We ran DFT-r2SCAN on MnNiO₃ [No. 161] and found that its average volume per atom is 9.2 Å^3/atom. We ran DFT-r2SCAN on TiPb₂O₆ [No. 136] and found that its average volume per atom is 12.8 Å^3/atom. We ran r2SCAN+rVV10 on Mg₂BaAs₂ [No. 139] and found that its average volume per atom is 25.5 Å^3/atom. When AuI₂Cl [No. 11] is calculated with r2SCAN+rVV10, the average volume per atom is 31.8 Å^3/atom. We ran DFT-r2SCAN on OsRe₆B₃ [No. 186] and found that its average volume per atom is 11.9 Å^3/atom. When WFeHg₂O₆ [No. 2] is calculated with r2SCAN+U, the average volume per atom is 12.2 Å^3/atom. When CePbBa₂O₆ [No. 87] is calculated with DFT-r2SCAN, the average volume per atom is 16.4 Å^3/atom. When CrB-type NiHf is calculated with DFT-r2SCAN, the average volume per atom is 16.0 Å^3/atom. We ran DFT-r2SCAN on FeYSi [No. 129] (non-spin-polarized) and found that its average volume per atom is 17.6 Å^3/atom. We ran DFT-r2SCAN on MnBaSi [No. 129] and found that its average volume per atom is 26.2 Å^3/atom. In experiments on NbN (Fm-3m), the volume is 10.47 Å³/atom (diffraction). We ran DFT-r2SCAN on epsilon-NbN [No. 194] and found that its average volume per atom is 10.8 Å^3/atom. In the lab, Rb2CuTaSe4 (Fddd) shows a volume of 31.01 Å³/atom (diffraction). When Rb2CuTaSe4 [Fddd] is calculated with r2SCAN+rVV10, the average volume per atom is 30.3 Å^3/atom. When FeNaO2 (Pna21) is measured, the volume is 13.60 Å³/atom (diffraction). When FeNaO₂ [No. 15] is calculated with r2SCAN+U, the average volume per atom is 14.0 Å^3/atom. We ran DFT-PBE on MgCsP [No. 129] and found that its average volume per atom is 30.5 Å^3/atom. In experiments on RhSb (Pnma), the volume is 18.26 Å³/atom (diffraction). We ran DFT-r2SCAN on RhSb [Pnma] (no spin) and found that its average volume per atom is 18.6 Å^3/atom. Experiment gives MoO3 (Pnma) a volume of 12.68 Å³/atom (diffraction). We ran r2SCAN+rVV10 on MoO₃ [No. 2] (non-spin-polarized) and found that its average volume per atom is 13.5 Å^3/atom.